PBE+D3(BJ) run on P (space group No. 64) finished: average DOS within approximately ±0.4 eV of the Fermi level = 0.076 states/eV per atom
PBEsol+SOC run on Zr₂NbCN₂ (space group No. 44) finished: average DOS within approximately ±0.4 eV of the Fermi level = 0.335 states/eV per atom
LDA run on manganese titanium selenide (MnTiSe₃) (space group No. 1), neutral Ti vacancy, 30-atom cell finished: average DOS within approximately ±0.4 eV of the Fermi level = 0.478 states/eV per atom, spin polarization ratio near the Fermi energy = -2.46 %, net spin magnetisation per cell = 0.891 Bohr magnetons, highest spin moment of any atom = 4.141 Bohr magnetons
PBE run on beryllium yttrium niobium silicide (Be₂YNbSi₂) (space group No. 164) finished: average DOS within approximately ±0.4 eV of the Fermi level = 0.249 states/eV per atom
r2SCAN run on Ni-Cu-Al compound NiCuAl (space group No. 156), neutral Ni vacancy, 27-atom cell finished: average DOS within approximately ±0.4 eV of the Fermi level = 0.538 states/eV per atom
LAK run on La3Sn7 (space group Cmmm) finished: average DOS within approximately ±0.4 eV of the Fermi level = 0.476 states/eV per atom
optB88-vdW run on CdI2-type FeI₂ finished: average DOS within approximately ±0.4 eV of the Fermi level = 0.973 states/eV per atom, highest spin moment of any atom = 3.442 Bohr magnetons [expt.: ordered moment 3.7 μB (for Fe)]
vdW-DF run on Nb₃W₂C₂N₃ (space group No. 156), neutral C vacancy (site 1 of 2), 40-atom cell finished: average DOS within approximately ±0.4 eV of the Fermi level = 0.274 states/eV per atom
optB88-vdW run on InGaNAs (space group No. 160), neutral Ga vacancy, 28-atom cell finished: average DOS within approximately ±0.4 eV of the Fermi level = 0.174 states/eV per atom
PBE run on Ni-Cd-Hg-Pb compound Ni₆Cd₂HgPb₃ (space group No. 187) finished: average DOS within approximately ±0.4 eV of the Fermi level = 0.575 states/eV per atom, mixing enthalpy with respect to P-6m2 Ni₂CdPb and P-6m2 Ni₂HgPb = 1.381 meV per atom
PBE run on MgW (space group Cmmm), under -1% of biaxial strain in the (010) plane finished: average DOS within approximately ±0.4 eV of the Fermi level = 0.549 states/eV per atom
PBEsol run on CrSe (space group P63/mmc) (remark: not the ground state) finished: average DOS within approximately ±0.4 eV of the Fermi level = 0.709 states/eV per atom, spin polarization ratio near the Fermi energy = 31.70 %, highest spin moment of any atom = 3.081 Bohr magnetons [expt.: ordered moment 2.9 μB (powder, for Cr, in the basal plane, neutron diffraction)]